First-principles data

Task: estimate the GGA-PBEsol result for BaCuO4 in P-1, no. 2 (remark: doubtful).
Answer: electron band mass 2.32 mₑ

Task: estimate the GGA-PBEsol result for aluminum replacing lead (site 2 of 3) in Pb3Sn2HgTe6 in Pm, no. 6 (1-in-6 replacement).
Answer: electronic density of states near the Fermi level (within about 0.4 eV) 0.268 states/eV per atom

Measurements on LuPO4 (I41/amd) find a formation enthalpy of -1956 kJ/mol (powder, 298.15 K, oxide-melt solution calorimetry).
Q: What does r2SCAN+rVV10 give for LuPO4 (lutetium(III) phosphate) in P4/nbm, no. 125?
A: The formation energy is -3.23 eV per atom.

Task: estimate the r2SCAN+rVV10 result for aluminum replacing manganese in MnBiAsO5 in P-1, no. 2 (1-in-4 replacement) (remark: doubtful: the moment doesn't fit the electron count, so bands are partly filled on this k-mesh).
Answer: M_tot per cell 4.963 μ_B and largest atomic spin magnetic moment 4.344 μ_B

Task: estimate the GAM result for tin replacing arsenic in In4NP2As in Pm, no. 6 (1-in-4 replacement) (remark: doubtful: it includes the strain energy of another functional's geometry).
Answer: substitutional energy 1.75 eV

Q: What does r2SCAN+rVV10 give for indium replacing magnesium in MgC2 (magnesium dicarbide) in P42/mnm, no. 136 (1-in-16 replacement) (remark: doubtful: the cell's symmetry or starting geometry may have kept it from a lower structure)?
A: The substitutional energy is 3.05 eV.

Q: What does GGA-PBEsol give for a (110) film of CV2 (about 7 Å thick)?
A: The work function is 3.19 eV.

Task: estimate the DFT-LDA result for a neutral lanthanum monovacancy (next to 2 As and 4 Se) in La2AsSe in P4/mmm, no. 123 (relative to the pure elements, supercell of 32 atoms) (remark: doubtful: it includes the strain energy of another functional's geometry).
Answer: ΔEf 3.46 eV

Q: What does HSE give for Nb2CuAl3 in P63/mmc, no. 194 (remark: doubtful: it includes the strain energy of another functional's geometry)?
A: The formation energy is -0.49 eV per atom.

Q: What does HSE03 give for a (110)-cut slab of Ba2ZnIn (~14 Å thick)?
A: The calculated E_gap is 0.00 eV.

Task: estimate the r2SCAN+rVV10 result for HNiOCl in P63mc.
Answer: formation energy -1.13 eV per atom

Task: estimate the DFT-LDA result for the (110) surface of MnRh2Ga in Fm-3m (6.3 Å film) (remark: doubtful).
Answer: spin polarization near the Fermi level 36.91 %

Task: estimate the HSEsol result for Au5Ag4In6 in Cm, no. 8.
Answer: electronic density of states near the Fermi level (within about 0.4 eV) 0.310 states/eV per atom

Task: estimate the HSE result for Cd4S3Te in R3m.
Answer: unit-cell edge length a 4.275 Å, unit-cell parameter c 42.06 Å, ρ_calc 5.040 g cm⁻³, ⟨dNN⟩ 2.577 Å and min. internuclear distance 2.533 Å

Task: estimate the GGA-PBEsol result for Pd substituting for Rh in Nb5Ir4Rh in P4/mmm (1 in 4).
Answer: electronic density of states near the Fermi level (within about 0.4 eV) 0.796 states/eV per atom

Task: estimate the r2SCAN+D4 result for In3Ga3P2As4 in Pm, no. 6.
Answer: directional harmonic mean hole mass ⟨1/mh*⟩⁻¹ 0.114 mₑ and In3PAs2–Ga3PAs2 mixing energy (Pm endmembers as reference) 26.94 meV atom⁻¹